## Cu3Ti2 (Cmcm, orthorhombic)
DFT (PBEsol) results
density of states N(E) averaged over approximately EF ± 0.2 eV: 0.729 states/eV per atom
spin polarization around the Fermi energy: -8.96 %
highest spin moment of any atom: 0.291 μB

## Ni2NbTaSi2 (Pmn2_1, orthorhombic)
mBEEF results
density of states N(E) averaged over approximately EF ± 0.4 eV: 0.565 states/eV per atom

## Zr3S2Se2Te2 (P-3m1, trigonal), biaxial ε∥ = -2%, (0001) plane
BEEF-vdW results
V/N: 27.4 Å³ per atom

## C4H12Sn (Pnma, orthorhombic)
HISS results
calculated band gap: 6.80 eV

## YCa2O3 (P-3m1, trigonal)
DFT (r2SCAN) results
theoretical density: 4.378 g/cc
average nearest-neighbor distance ⟨dNN⟩: 2.386 angstrom
cell parameter a: 3.372 angstrom
lattice constant c: 8.360 angstrom
average O-site bond length (6 nearest neighbors): 2.394 angstrom

## BiSc5Se4 (Immm, orthorhombic), biaxial ε∥ = +1%, (001) plane
SevenNet-0 (machine-learned potential) results
V/N: 22.3 Å³ per atom

## Hf4BC3 (Pm-3m)
DFT (LDA) results
V/N: 12.3 Å³ per atom

## BN (P-6m2, hexagonal), uniaxial strain ε = +1% along [1-100]
DD-r²SCANH results
calculated direct band gap: 6.854 eV
measured: BN (hexagonal (h-BN), P63/mmc): smallest direct gap = 6.45 eV (film, doped, 300 K, photocurrent excitation spectroscopy)

## Al6Se5S (P3m1, trigonal), biaxial ε∥ = -3%, (0001) plane
rev-vdW-DF2 results
V/N: 23.4 Å³ per atom

## BaSrZr2O6 (Imm2), -2% uniaxial strain along [100]
PET-MAD-S 1.6 (machine-learned potential) results
strain energy per atom: 4.167 meV atom⁻¹
stress along the uniaxial loading direction (positive for tension): -4.642 GPa

## AlWO4 (C2/m, monoclinic), biaxial ε∥ = +2%, (100) plane
hybrid DFT (HSE06) results
longest W bond length in the first coordination shell: 2.043 angstrom
strain component in the direction normal to (100): -1.919 %

## C6H8As2O4S (P2_1/m, monoclinic)
r²SCAN+D4 results
remark: doubtful
electron effective mass m*: 3.94 m₀

## MoTi5 (Amm2, orthorhombic)
DFT (PBEsol) results
V/N: 16.2 Å³ per atom

## SrPdPb3 (I4mm)
DFT (LDA) results
remark: doubtful
density of states N(E) averaged over approximately EF ± 0.2 eV: 0.354 states/eV per atom

## MgPb3S4 (Pmn2_1, orthorhombic)
PET-MAD-S 1.6 (machine-learned potential) results
V/N: 25.2 Å³ per atom

## Al4ZnSb4S (R3m, rhombohedral)
hybrid DFT (HSE06) results
V/N: 27.7 Å³ per atom

## TlInF6 (R-3, rhombohedral)
optB88-vdW results
calculated band gap: 2.78 eV

## Al4NiCo5WTi (Pmmm, orthorhombic)
DFT (PBEsol) results
V/N: 11.9 Å³ per atom

## SnGa2Rh2 (P-3m1, trigonal)
hybrid DFT (HSE06) results
C44: 30.26 GPa
Poisson's ratio (Voigt–Reuss–Hill average): 0.357
aggregate compressional wave velocity VP: 4.833 km s⁻¹
transverse acoustic velocity vT in polycrystalline form: 2.282 km s⁻¹
Debye temperature from elastic constants: 298.4 K

## ScYN2 (C2, monoclinic)
WC results
remark: doubtful: the gap is so narrow that the bands may be crossed or inverted
calculated band gap: 0.03 eV

## In2Au3Pd3 (Pmmm, orthorhombic), uniaxial strain ε = -1.5% along [001]
DFT (PBEsol) results
strain energy per atom: 0.757 meV atom⁻¹
stress along the uniaxial loading direction (positive for tension): -0.924 GPa

## VHfTi2N4 (R3m, rhombohedral), biaxial ε∥ = +1.5%, (0001) plane
mBEEF results
V/N: 9.9 Å³ per atom

## BiAsSb2S3Te3 (Pm), on the lattice of ScBiSb2S3Te3
MN12-SX results
reflectance at 589 nm: 53.97 %
index of refraction n for 589 nm light: 5.773
k at 589 nm: 2.073
index of refraction n for 193 nm light: 1.010
k at 193 nm: 1.733

## W2TaC2 (R-3m, rhombohedral)
MACE-MPA-0 (machine-learned potential) results
formation energy: -0.28 eV/atom